{"compound": "CoFeB2", "space_group": "Pmn2_1", "system": "substitutional Al impurity at the Fe site, 12.5% Al", "method": "GGA-PBEsol", "a [Å]": 3.001, "lattice parameter b [Å]": 5.206, "length of lattice vector c [Å]": 3.930, "average distance from the dopant site to its 7 nearest neighbors [Å]": 2.223, "volume change per atom [%]": 0.600}
{"compound": "FeLaO3", "space_group": "R-3c", "observed": "FeLaO3 (orthorhombic perovskite, Pnma): ordered moment = 4.4 μB (for Fe, neutron diffraction)", "method": "r²SCAN", "mean density of states in a window of roughly ±0.4 eV centred on E_F [states/eV per atom]": 0.333, "spin polarization ratio near the Fermi energy [%]": -39.99, "max. atomic spin moment m_s [μB]": 3.541}
{"compound": "Cr2Nb2CN (110) surface", "space_group": "P4mm", "system": "8.6 Å film", "method": "GGA-PBE", "remark": "doubtful", "work function [eV]": 4.00}
{"compound": "ZnBa2Sb2", "space_group": "C2/c", "system": "substitutional Cd impurity at the Zn site, 1 in 6", "method": "GGA-PBE", "remark": "doubtful: it includes the strain energy of another functional's geometry", "substitutional energy [eV]": 0.04}
{"compound": "HfZrTi2O8", "space_group": "P2", "method": "SevenNet-0 (machine-learned potential)", "formation enthalpy [eV atom⁻¹]": -3.26}
{"compound": "Cs2Al2SO3", "space_group": "R-3m", "method": "GGA-PBE", "ε_∞ (isotropic average)": 3.376, "long-wavelength index of refraction (isotropic average)": 1.837, "n_e − n_o": 0.053}
{"compound": "Ag3In", "space_group": "Cmmm", "system": "neutral Ag interstitial, under +0.5% of biaxial strain in the (110) plane, 32-atom cell", "method": "GGA-PBE", "mean density of states in a window of roughly ±0.4 eV centred on E_F [states/eV per atom]": 0.280}
{"compound": "Mo2N", "space_group": "R-3m", "system": "(11-20) surface, 5.8 Å film", "observed": "Mo2N (phase not stated): work function = 5.33 eV", "method": "LDA", "work function [eV]": 4.41}
{"compound": "SnSi4Ge5", "space_group": "R3m", "method": "GFN1-xTB (tight binding)", "mean density of states in a window of roughly ±0.4 eV centred on E_F [states/eV per atom]": 0.078}
{"compound": "zinc-blende InP", "space_group": "F-43m", "system": "(110) surface, 8.4 Å film", "observed": "electron affinity = 4.4 eV ((110) face, derived from the photoelectric threshold)", "method": "GGA-PBEsol", "electron affinity χ [eV]": 4.06}
{"compound": "TiNiGe2", "space_group": "Pmn21", "system": "(100) surface, 5.8 Å film", "method": "GGA-PBEsol", "surface energy γ [J/m2]": 1.33}
{"compound": "C54 TiSi2", "space_group": "Fddd", "system": "Nb substituting for Ti, 8.33% Nb", "method": "revTPSS", "mean density of states in a window of roughly ±0.4 eV centred on E_F [states/eV per atom]": 0.337}
{"compound": "beta-GaSe", "space_group": "P6_3/mmc", "system": "two-dimensional (2D) nanosheet, 3 layers", "observed": "GaSe (P-6m2): ionisation energy = 5.4 eV (ultraviolet photoemission in ultrahigh vacuum)", "method": "PBE+D3(BJ)", "ionization potential [eV]": 5.33}
{"compound": "Nb3TaO8 (010) surface", "space_group": "Cmmm", "system": "3.5 Å film", "method": "SevenNet-l3i5 (machine-learned potential)", "surface energy γ [J/m2]": 1.14}
{"compound": "SnCdPAs (11-20) surface", "space_group": "R3m", "system": "6.4 Å film", "method": "GGA-PBEsol", "work function [eV]": 5.06}
{"compound": "W2Mo3", "space_group": "C2/m", "system": "(100) surface, 19.2 Å film", "method": "GGA-PBEsol", "average nearest-neighbor distance [Å]": 2.646, "geometric slab thickness excluding atomic radii [Å]": 17.61, "shortest interatomic distance d_min [Å]": 2.507}